Formula	Space group	Case	Functional	Result	experimental value
AuAlS2	R-3m	-	SG4	incompressibility 87 GPa	-
TiSi4C5	I-4	-	DFT-PBEsol	atomic volume 10.9 A^3/atom	-
PtB (platinum monoboride)	P6_3/mmc	-	PBEsol+SOC	atomic volume 10.8 A^3/atom	volume = 9.91 Å³/atom (diffraction)
CaSrGe2Se4	P2/m	+1.2% biaxial strain in the (001) plane	optB88-vdW	strain energy 1.827 meV/atom; average in-plane normal stress (+ tensile, − compressive) 0.938 GPa	-